Compound  Space group  Case  observed  Method  Remark  Result
Ba2Sr2Au4AsP3  C2  -  -  r²SCAN  -  mean interatomic distance between phosphorus and its 3 nearest neighbouring atoms 2.456 Å; mean interatomic distance between arsenic and its 3 nearest neighbouring atoms 2.587 Å
MgZn3SeTe3  Pmm2  -  -  HSEsol  -  calculated E_gap 2.19 eV
CdTe(001)  Pnma, orthorhombic  15.3 Å film  bulk CdTe (phase not stated): band gap 1.44 eV (298 K, one of two phases listed, phase not identified)  GGA-PBEsol  -  calculated E_gap 0.98 eV
Co4Ni  C2/m  (100) surface, 10.6 Å film  -  GGA-PBEsol  -  average nearest-neighbor distance ⟨dNN⟩ 2.392 Å; film thickness (nucleus to nucleus) 9.682 Å; shortest interatomic distance d_min 2.357 Å
SrZnSi  P-6m2, hexagonal  -  -  PBEsol+D3(BJ)  -  average DOS within approximately ±0.4 eV of the Fermi level 0.373 states/eV per atom
ZrCo2Ni4  I4/mmm, tetragonal  -  -  BEEF-vdW  doubtful: it includes the strain energy of another functional's geometry  E_form -0.18 eV atom⁻¹
RuBiO4  Cmcm, orthorhombic  -  -  rSCAN  doubtful: it includes the strain energy of another functional's geometry  E_form -1.19 eV atom⁻¹
CoNi  P-6m2, hexagonal  -  -  SevenNet-l3i5 (machine-learned potential)  -  mean atomic volume 10.8 Å^3/atom
Ba3YNb2O9  P-3m1  neutral Ba vacancy (site 2 of 2), 30-atom cell, from the pure elements  -  SOGGA  doubtful: it includes the strain energy of another functional's geometry  formation enthalpy 3.11 eV
MoRu2Co(11-20)  P-6m2, hexagonal  4.0 Å film  -  r²SCAN  -  average DOS within approximately ±0.2 eV of the Fermi level 0.729 states/eV per atom; spin polarisation of the electronic states near the Fermi level -19.21 %; largest on-site spin moment 2.127 Bohr magnetons
HfZr4C5  I4/mmm  -  -  GGA-PBEsol  -  B0 239 GPa
La4Cu2O  I4/mmm, tetragonal  neutral La vacancy (V_La) (next to 1 Cu and 1 O), 35-atom cell  -  r²SCAN+D4  -  average DOS within approximately ±0.4 eV of the Fermi level 0.797 states/eV per atom
Cs2Mo3As3  P-6m2, hexagonal  Si on the As site (Si_As) (site 2 of 2), 1 in 12  -  BEEF-vdW  -  average DOS within approximately ±0.4 eV of the Fermi level 0.563 states/eV per atom
TaMoSe3Te  Cm, monoclinic  two-dimensional crystal, 1 layer  -  MS-B86bl  -  E_vac − E_CBM 4.95 eV
Ca3Ni2Ga3(010)  C2/m, monoclinic  6.1 Å film  -  r²SCAN  -  average DOS within approximately ±0.2 eV of the Fermi level 0.505 states/eV per atom
NbW8  I4/mmm, tetragonal  -  -  r²SCAN+SOC  -  average DOS within approximately ±0.2 eV of the Fermi level 0.364 states/eV per atom
Ru2NiAgAl6  Amm2, orthorhombic  -  -  GGA-PBEsol  -  average DOS within approximately ±0.4 eV of the Fermi level 0.215 states/eV per atom
La2YAg  C2/m, monoclinic  neutral Ag vacancy (V_Ag), 32-atom cell, from the pure elements  -  PET-OMAD-S (machine-learned potential)  -  formation enthalpy 1.08 eV
Ba2Nb2O7(110)  C2/m, monoclinic  18.6 Å film  -  HISS+SOC  -  calculated E_gap 6.30 eV
Hf2Ta3Ge4  P21/c  -  -  r²SCAN  -  average DOS within approximately ±0.4 eV of the Fermi level 0.344 states/eV per atom
IrRhCuSi  F-43m, cubic  neutral Cu antisite on the Rh site (Cu_Rh), 32-atom cell, from the pure elements  -  SCAN+rVV10  doubtful: it includes the strain energy of another functional's geometry  formation enthalpy 0.95 eV
La2CuZn4Al3  P-4m2  -  -  HSE  -  average DOS within approximately ±0.4 eV of the Fermi level 0.395 states/eV per atom
Ba3Al2Ge2(100)  Immm, orthorhombic  4.3 Å film  -  r²SCAN  -  electron work function 2.36 eV
Ga5P4Sb  Cm  (010) surface, 7.9 Å film  -  mBEEF  -  E_vac − E_CBM 4.10 eV
Mn2IrCo2PtAl2  P-4m2  Cu substituting for Ir, 1 in 4  -  PET-OMat-S (machine-learned potential)  -  substitutional energy 1.21 eV
oP10-CrB4  -  -  a = 4.747, b = 5.48, c = 2.868 Å (single crystal, single-crystal X-ray diffraction, on the paper's own axes), density 4.25 g/cm³ (theoretical density)  r²SCAN  -  lattice parameter along the a axis 4.705 Å; unit-cell parameter b 5.445 Å; lattice parameter c 2.845 Å; mass density 4.338 g cm⁻³; average nearest-neighbor distance ⟨dNN⟩ 1.787 Å; shortest interatomic distance d_min 1.724 Å
FeVO4  Pnc2, orthorhombic  Pb on the Fe site (Pb_Fe), 1 in 4  -  PBEsol+DMFT  not the ground state  largest persistent d-electron local moment in the paramagnet 4.659 Bohr magnetons; largest instantaneous d-electron local moment 4.696 Bohr magnetons
TlNbOBr4  C2, monoclinic  two-dimensional crystal, 1 layer  -  r²SCAN  -  CBM effective mass 0.65 mₑ
Zr2TaFe  -  (110) film, about 9 Å thick, with Mn for the outermost Fe  -  GGA-PBEsol  -  electron work function 4.06 eV
CaLa2InO  P4/mmm, tetragonal  neutral O vacancy (V_O), 30-atom cell, from the pure elements  -  GGA-PBEsol  -  formation enthalpy 6.87 eV
HfTiSi(010)  Pnma, orthorhombic  9.1 Å film  -  r²SCAN+SOC  -  electron work function 3.75 eV
LiZrPtGa(110)  F-43m, cubic  6.7 Å film  -  r²SCAN  -  average nearest-neighbor distance ⟨dNN⟩ 2.617 Å; film thickness (nucleus to nucleus) 7.101 Å; shortest interatomic distance d_min 2.535 Å